Calculated properties

[DFT (LDA)] scheelite lanthanum orthoniobate: calculated largest E_g near the Fermi energy = 4.101 eV, calculated electronic gap between occupied and empty levels = 4.101 eV; vs experimental value: LaNbO4 (monoclinic fergusonite, C2/c): band gap 4.35 eV (powder, UV-vis diffuse reflectance)
[HSEsol] ZrTi3O8 (P2), neutral Ti interstitial, 24-atom cell: calculated largest E_g near the Fermi energy = 2.815 eV, calculated electronic gap between occupied and empty levels = 0.000 eV
[GLLB-SC] Ge2Sb4Se3Te5 (Pm), Bi substituting for Sb (site 4 of 4), 1 in 8: calculated largest E_g near the Fermi energy = 0.337 eV, calculated electronic gap between occupied and empty levels = 0.337 eV
[DFT-r2SCAN] HfZr3O8 (I-42m), F substituting for O (next to 1 Hf and 1 Zr), 1 in 16 (remark: doubtful: the moment doesn't fit the electron count, so bands are partly filled on this k-mesh): calculated largest E_g near the Fermi energy = 3.745 eV, calculated electronic gap between occupied and empty levels = 0.000 eV
[PBE0] ordered Ge1.5Si1.5N4 (R3), neutral missing nitrogen atom (VN) (next to 3 Si), 28-atom supercell: calculated largest E_g near the Fermi energy = 2.112 eV, calculated electronic gap between occupied and empty levels = 0.000 eV, total magnetic moment per cell = 1 μB, largest atomic spin magnetic moment = 0.100 μB
[HSE06@PBE] SrZrO3 (Imma), Hf substituting for Zr, 1 in 6: calculated largest E_g near the Fermi energy = 5.484 eV, calculated electronic gap between occupied and empty levels = 5.484 eV
[HSE06@PBE] GaAlPAs (R3m): calculated largest E_g near the Fermi energy = 2.015 eV, calculated electronic gap between occupied and empty levels = 2.015 eV
[BLYP] ordered Mg0.5Cd0.5Te (R3m): calculated largest E_g near the Fermi energy = 1.372 eV, calculated electronic gap between occupied and empty levels = 1.372 eV
[DFT-PBE] GeSi2O6 (C2), neutral antisite silicon on the germanium sublattice (SiGe), 36-atom supercell: calculated largest E_g near the Fermi energy = 4.711 eV, calculated electronic gap between occupied and empty levels = 4.711 eV
[B3LYP] CaCdSi2O6 (C2/c), neutral O vacancy (site 1 of 3), 40-atom cell: calculated largest E_g near the Fermi energy = 5.131 eV, calculated electronic gap between occupied and empty levels = 5.131 eV
[DFT-PBEsol] TiSiO4 (titanium orthosilicate) (C2/m), neutral missing titanium atom (VTi), 36-atom supercell (remark: doubtful: the cell isn't fully relaxed): calculated largest E_g near the Fermi energy = 2.577 eV, calculated electronic gap between occupied and empty levels = 0.000 eV
[PBE+D3(BJ)] AlB2N2P (Cm), oxygen substitutional on nitrogen (ON) (next to 1 B), x_O = 12.5%: calculated largest E_g near the Fermi energy = 0.598 eV, calculated electronic gap between occupied and empty levels = 0.000 eV